NaAgGa2S2Te2 (space group C2) was studied in r2SCAN+D3(BJ)-ATM, where its CBM effective mass equals 0.18 m₀.
Within DD-r2SCANH, Ag3HfKSe4 (space group P-43m) is found to have a theoretical minimum direct energy gap of 3.496 eV.
BrCl3F4Rb2Sc2 (space group I4mm) was studied in r2SCAN+D3(BJ) (remark: doubtful), where its direction-averaged hole mass mh (harmonic mean) equals 2.017 m₀.
RhSn2 (space group Fm-3m) ((001) in-plane biaxial strain of -1%) was studied in PET-MAD-S 1.6 (machine-learned potential), where its atomic volume equals 21.0 A^3/atom. When unstrained RhSn2 (I4/mcm) is measured, the volume is 19.37 Å³/atom (diffraction).
Ge3Sn (space group P3m1) (under uniaxial strain of -3% in the [11-20] direction) was studied in PBEsol, where its average DOS within approximately ±0.2 eV of the Fermi level equals 0.105 states/eV per atom, its energy relative to the unstrained structure equals 6.955 meV atom⁻¹ and its stress along the uniaxial loading direction (positive for tension) equals -2.857 GPa.
MnFe2Co3 (space group P4/mmm) (-2.4% biaxial strain in the (110) plane) was studied in BLYP, where its net magnetic moment μ equals 2.26 μB/atom.
Mn3Si4 (space group I4/mmm) was studied in PBEsol, where its single-crystal elastic constant C33 equals 428.3 GPa, its single-crystal elastic constant C44 equals 81.89 GPa, its ν (Hill average) equals 0.297, its polycrystalline longitudinal elastic wave velocity vl equals 7.884 km s⁻¹, its S-wave velocity of the polycrystalline material equals 4.239 km s⁻¹ and its ΘD (elastic) equals 636.6 K.
BaMg3Te4 (space group P63/mmc) was studied in SevenNet-0 (machine-learned potential), where its lowest ω_opt(Γ) (< 0 if imaginary) equals 21.38 cm-1.
Within PBEsol, In2Li2SSe4Zn (space group Cm) is found to have a calculated density of 4.492 g/cc, a nearest-neighbor distance averaged over all atoms of 2.438 Å, a length of lattice vector a of 21.21 Å, a b-axis lattice constant of 4.088 Å, a unit-cell parameter c of 5.820 Å and a β (conventional cell) of 105.8 degrees.
Within HISS, BiHfZn (space group P4/nmm) is found to have an atomic volume of 22.3 A^3/atom.
C2SiTi (space group R3m) (under uniaxial strain of +0.5% in the [0001] direction) was studied in SOGGA, where its atomic volume equals 11.6 A^3/atom.
Br6K2PTl (space group R-3) was studied in MACE-MPA-0 (machine-learned potential), where its formation energy from the elements equals -1.12 eV per atom.
Cd2O6SbY (space group R3) was studied in r2SCAN+D3(BJ), where its formation energy from the elements equals -2.13 eV per atom.
CSiSn (space group Imm2) (at the lattice parameters of GeSiC) was studied in PET-OMat-S (machine-learned potential), where its lowest ω_opt(Γ) (< 0 if imaginary) equals 70.19 cm-1.
ZrNb2WS8 (space group P3m1) was studied in r2SCAN+D3(BJ), where its atomic volume equals 19.8 A^3/atom.
Mo4ScZr (space group F-43m) was studied in r2SCAN, where its average DOS within approximately ±0.2 eV of the Fermi level equals 0.717 states/eV per atom, its intraband plasma frequency ωp (isotropic average) equals 4.960 eV and its directionally averaged resistivity–mean free path product equals 10.58 10⁻¹⁶ Ω m².
Within MACE-MPA-0 (machine-learned potential), HfZrMg10 (space group C2/m) is found to have a maximum zone-centre vibrational frequency of the computational cell of 235.5 cm-1 and an enthalpy of mixing ΔH_mix from the Cmmm end members HfMg5 and ZrMg5 of -0.244 meV atom⁻¹.
Ba2In3Mg (space group Cm) ((001) in-plane biaxial strain of +1.5%) was studied in HISS, where its atomic volume equals 33.7 A^3/atom.
Ba2CoO2Se2Zn (space group P3m1) (at the lattice parameters of Sr2CoZnO2Se2) was studied in LDA, where its net magnetic moment μ equals 0.36 μB/atom.
PPt3Sr (space group P4mm) was studied in HSE06, where its atomic volume equals 18.3 A^3/atom.
Within HSE06, CdMgSSe2Zn (space group Cc) is found to have a formation energy from the elements of -1.05 eV per atom.
Within HISS, LaBr2Cl (space group Cmcm) is found to have an atomic volume of 33.1 A^3/atom.
Within PBEsol+DMFT, HfN6TiZr4 (space group P4mm) is found to have a largest long-lived d-shell local moment in the paramagnetic state of 0.160 μ_B, a largest instantaneous d-shell magnetic moment of 1.439 μ_B and a quasiparticle mass enhancement 1/Z of 1.088.
Within rVV10, SnBrI3 (space group P21) (at 4 GPa) is found to have a lowest ω_opt(Γ) (< 0 if imaginary) of 11.42 cm-1.